Calculated properties

## tetragonal ordered Ge$_{0.75}$Si$_{0.25}$ in P-4m2, tetragonal, P = 4 GPa
Tersoff (force field) results
volume: 21.0 Å³ per atom

## tetragonal V$_2$Te in P4/nmm, tetragonal
vdW-DF3-opt1 results
computed band gap: 0.00 eV

## tetragonal Sn$_3$Ge$_2$C in I-4m2, tetragonal, +2% uniaxial deformation along [001], cell otherwise fixed
PET-OMAD-S (machine-learned potential) results
remark: without LO-TO splitting
top optical phonon: 449 cm⁻¹

## hexagonal MnSe$_2$ (manganese diselenide) in P6$_3$/mmc, hexagonal
SCAN results
remark: not the ground state
spin polarisation near the Fermi level: 97.10 %
largest spin moment on one atom: 3.576 μB
measured: MnSe2 (pyrite, Pa-3): ordered moment = 5 μB (for Mn)

## tetragonal AlAgGeSe$_4$ in I-4, tetragonal
GGA-PBEsol results
hole mass (harmonic mean over directions): 0.295 m_e
shear modulus (Hill average): 19.42 GPa
Young's modulus (Hill average): 49.47 GPa
elastic constant C11: 51.97 GPa
elastic constant C12: 23.81 GPa
elastic constant C13: 31.10 GPa

## rhombohedral Sc$_2$GeSe in R-3m, rhombohedral, +2.25% [0001]/[1-100] shear strain
OFR2 results
density of states within about 0.2 eV of the Fermi level: 0.183 states/eV per atom
mean Fermi velocity: 5.421 10⁵ m/s
energy relative to the unstrained cell: 2.061 meV/atom
shear stress: 1.526 GPa

## chalcopyrite AgInSe2 in I-42d
HSE results
computed band gap: 0.95 eV
measured: band gap = 1.18 eV

## MgHgCd2Te4 in Cm
GGA-PBEsol results
energy of formation: -0.43 eV per atom

## triclinic BiSb$_3$P$_4$Te$_4$ in P1, triclinic
vdW-DF-cx results
remark: doubtful: it includes the strain energy of another functional's geometry
energy of formation: 0.14 eV per atom

## BaScMg2In2 in P-3m1
GGA-PBEsol results
energy of formation: -0.31 eV per atom

## monoclinic Ca$_2$SiF$_8$ in C2/m, monoclinic, in the unit cell of Sr$_2$SiF$_8$
GGA-PBEsol results
lowest optical phonon at the zone centre (negative if imaginary): 84.89 cm⁻¹
mean electronic relative permittivity: 2.084
long-wavelength refractive index (mean over directions): 1.444

## trigonal ZnCd$_3$Se$_3$Te in P3m1, trigonal
PET-MAD-S 1.6 (machine-learned potential) results
elastic constant C44: 12.47 GPa
Poisson's ratio (Hill average): 0.346
longitudinal speed of sound in a polycrystal: 3.530 km/s
transverse speed of sound in a polycrystal: 1.715 km/s
elastic Debye temperature: 187.2 K

## rhombohedral HfNa$_2$SO$_6$ in R-3, rhombohedral
MS1 results
mean electron mass: 0.52 electron masses

## triclinic OsSi$_4$As$_4$ in P1, triclinic, in the unit cell of OsSi$_4$P$_4$
optB88-vdW results
computed smallest direct gap: 1.840 eV

## Mg2ZnI6 in C2/m, on the lattice of Mg2CdI6
HSE06+D3 results
lowest optical phonon at the zone centre (negative if imaginary): 31.03 cm⁻¹

## hexagonal HfSiO$_4$ (hafnium silicate) in P6$_3$mc, hexagonal
r²SCAN results
volume: 22.8 Å³ per atom
measured: HfSiO4 (I41/amd): volume = 10.73 Å³/atom (diffraction)

## monoclinic Au$_3$CuF$_8$ in C2/m, monoclinic
r2SCAN+D3(BJ) results
remark: doubtful: two programs disagree under rVV10
largest spin moment on one atom: 0.686 μB
energy of mixing from AuF2 and CuF2 in the Cmce structure: -10.85 meV/atom

## LaNi3Zn2 in P6/mmm
HSE results
density of states within about 0.2 eV of the Fermi level: 0.302 states/eV per atom

## orthorhombic Au$_2$PdTi in Pmmn, orthorhombic
GGA-PBEsol results
lowest optical phonon at the zone centre (negative if imaginary): 65.52 cm⁻¹
electron-phonon coupling constant λ: 0.208
electrons' mean free path at 300 K: 8.314 nm

## trigonal InBaP in P3m1, trigonal
BLYP+D3 results
remark: without LO-TO splitting
top optical phonon: 207 cm⁻¹

## tetragonal PtPdNb in I4mm, tetragonal
WC results
remark: doubtful: differences from other cells or methods may come from unequal k-meshes, smearings or other settings; without LO-TO splitting
top optical phonon: 205 cm⁻¹

## TiZrTa2N4 in Pmm2
MACE-MPA-0 (machine-learned potential) results
lowest optical phonon at the zone centre (negative if imaginary): 112.9 cm⁻¹

## cubic CdCu$_3$ in Pm-3m, cubic
GGA-PBEsol results
volume: 13.3 Å³ per atom

## trigonal Mo$_4$W$_3$Nb$_2$ in P-3m1, trigonal, (0001) biaxial strain, ε = -1%
r²SCAN results
lattice constant a: 4.447 Å
lattice constant c: 8.416 Å
density: 12.92 g/cm³
mean distance to the nearest neighbour: 2.720 Å
shortest distance from W to its first shell of neighbours: 2.711 Å
longest distance from W to its first shell of neighbours: 3.174 Å

## YInO3 in R3c
r²SCAN results
mean electron mass: 0.39 electron masses

## tetragonal Al$_2$Co$_3$W in P4/mmm, tetragonal
r²SCAN results
energy of formation: -0.30 eV per atom

## trigonal As$_5$P$_3$ in P3m1, trigonal, uniaxially strained by +2% along [11-20]
r2SCAN+D3(BJ) results
lattice constant a: 6.958 Å
lattice constant c: 4.415 Å
density: 4.144 g/cm³
mean distance to the nearest neighbour: 2.382 Å
shortest distance from As to its first shell of neighbours: 2.362 Å
longest distance from As to its first shell of neighbours: 2.483 Å

## B2 rhodium aluminide, (111) biaxial strain, ε = +2%
GGA-PBEsol results
density of states within about 0.2 eV of the Fermi level: 0.318 states/eV per atom
mean Fermi velocity: 5.130 10⁵ m/s
energy relative to the unstrained cell: 12.69 meV/atom
mean in-plane stress, positive in tension: 7.593 GPa

## Sc2PBi in P63/mmc
GGA-PBEsol results
elastic constant C33: 127.9 GPa
elastic constant C44: 62.13 GPa
Poisson's ratio (Hill average): 0.369

## monoclinic Ti$_2$Ta$_2$CN$_3$ in Pm, monoclinic
GGA-PBEsol results
lowest optical phonon at the zone centre (negative if imaginary): 144.5 cm⁻¹

## tetragonal SnPdAu in P4/nmm, tetragonal
LDA results
density of states within about 0.2 eV of the Fermi level: 0.470 states/eV per atom

## tetragonal WGeSi in I4mm, tetragonal
GGA-PBEsol results
volume: 14.1 Å³ per atom